DFT results

## ZnLiPS4 (I-4), pressure: 0.5 GPa
PET-OMat-S (machine-learned potential) results
remark: without LO-TO splitting
highest Γ-point phonon frequency: 529 cm-1

## ordered AlP0.5As0.5 (P3m1), -1% equibiaxial strain in (0001)
DFT (LDA) results
remark: without LO-TO splitting
highest Γ-point phonon frequency: 469 cm-1

## Al3SbAs2 (P3m1)
PET-OMat-S+D3(BJ) (machine-learned potential) results
remark: without LO-TO splitting
highest Γ-point phonon frequency: 370 cm-1

## Zr3TeSe3S2 (R3)
PET-OMAD-S (machine-learned potential) results
remark: without LO-TO splitting
highest Γ-point phonon frequency: 300 cm-1

## SnGe (C2/m), +0.75% biaxial strain in the (001) plane
GFN1-xTB (tight binding) results
remark: without LO-TO splitting
highest Γ-point phonon frequency: 214 cm-1

## NiRu2Si6 (Immm)
SevenNet-l3i5 (machine-learned potential) results
remark: without LO-TO splitting
highest Γ-point phonon frequency: 428 cm-1

## GaAlAsSb (Pmm2)
DFT (PBEsol) results
remark: without LO-TO splitting
highest Γ-point phonon frequency: 343 cm-1

## Ga3B2N5 (I-4m2)
PET-OMat-S (machine-learned potential) results
remark: without LO-TO splitting
highest Γ-point phonon frequency: 1002 cm-1

## rock-salt HfC (Fm-3m), -2.4% biaxial strain in the (001) plane, other dimensions held
PET-OMat-S (machine-learned potential) results
remark: without LO-TO splitting
highest Γ-point phonon frequency: 452 cm-1

## Pb3SiSe (P3m1)
PET-OMat-S (machine-learned potential) results
remark: without LO-TO splitting
highest Γ-point phonon frequency: 212 cm-1

## Pd2NCl (P42)
PET-MAD-S 1.6 (machine-learned potential) results
remark: without LO-TO splitting
highest Γ-point phonon frequency: 795 cm-1

## LuCuNBr (P3m1), on the lattice of LuCuNI
PET-OMat-S (machine-learned potential) results
remark: without LO-TO splitting
highest Γ-point phonon frequency: 575 cm-1

## Ni2CoIrSi8 (Cm)
SevenNet-0 (machine-learned potential) results
remark: without LO-TO splitting
highest Γ-point phonon frequency: 362 cm-1

## Ba3GeTe4 (Pm-3m)
RPBE results
remark: without LO-TO splitting
highest Γ-point phonon frequency: 113 cm-1

## RhCdGe3 (I4mm)
PET-OMat-S (machine-learned potential) results
remark: without LO-TO splitting
highest Γ-point phonon frequency: 220 cm-1

## B2 AlRu, +2.4% equibiaxial strain in (001)
MACE-MPA-0 (machine-learned potential) results
remark: without LO-TO splitting
highest Γ-point phonon frequency: 265 cm-1

## AlTlSSe (R3m), +1.5% equibiaxial strain in (0001)
DFT (PBEsol) results
remark: without LO-TO splitting
highest Γ-point phonon frequency: 350 cm-1

## BiTaK2O6 (Amm2)
MACE-MPA-0 (machine-learned potential) results
remark: without LO-TO splitting
highest Γ-point phonon frequency: 695 cm-1

## ordered CoGe0.125Si0.875 (R3)
MACE-MPA-0 (machine-learned potential) results
remark: without LO-TO splitting
highest Γ-point phonon frequency: 419 cm-1

## YSb (Fm-3m), lattice fixed to that of YAs
DFT (PBEsol) results
remark: without LO-TO splitting
highest Γ-point phonon frequency: 232 cm-1

## TaPb2LuO6 (P4/mmm)
CHGNet 0.3.0 (machine-learned potential) results
remark: without LO-TO splitting
highest Γ-point phonon frequency: 764 cm-1

## NiCo2Si6 (I4/mmm), +1.2% equibiaxial strain in (001)
PET-OMat-S (machine-learned potential) results
remark: without LO-TO splitting
highest Γ-point phonon frequency: 391 cm-1

## GeSc4Te7 (P-3m1)
r²SCAN+rVV10 results
remark: without LO-TO splitting
highest Γ-point phonon frequency: 254 cm-1

## TiBaO3 (Amm2)
DFT (PBEsol) results
remark: without LO-TO splitting
highest Γ-point phonon frequency: 520 cm-1
observed: highest zone-centre phonon = 532 cm⁻¹ (Raman scattering)

## Pb2ScNbO6 (Amm2)
DFT (PBEsol) results
remark: without LO-TO splitting
highest Γ-point phonon frequency: 730 cm-1

## TiPt2IrSi4 (Pm)
MACE-MPA-0 (machine-learned potential) results
remark: without LO-TO splitting
highest Γ-point phonon frequency: 355 cm-1

## NbHfCN (P4/mmm)
DFT (PBEsol) results
remark: without LO-TO splitting
highest Γ-point phonon frequency: 593 cm-1

## LiNiY2Mg (Cmmm)
PET-OMat-S (machine-learned potential) results
remark: without LO-TO splitting
highest Γ-point phonon frequency: 377 cm-1

## ordered Sn0.25Si0.75 (Fmm2), +3.6% shear deformation between [100] and [001]
DFT (LDA) results
remark: without LO-TO splitting
highest Γ-point phonon frequency: 482 cm-1

## ordered W0.5Mo0.5SeTe (P3m1), +0.75% equibiaxial strain in (0001)
rVV10 results
remark: without LO-TO splitting
highest Γ-point phonon frequency: 314 cm-1

## 1T-HfS2 (P-3m1), (0001)-plane biaxial strain: +3%, cell clamped out of plane
PBE+D3(BJ) results
remark: without LO-TO splitting
highest Γ-point phonon frequency: 315 cm-1
observed: unstrained HfS2 (P-3m1): highest zone-centre phonon = 338 cm⁻¹ (Raman at room temperature)

## NiCoTe2 (P-3m1), +2% [0001] uniaxial strain, lateral dimensions fixed
SevenNet-l3i5 (machine-learned potential) results
remark: without LO-TO splitting
highest Γ-point phonon frequency: 176 cm-1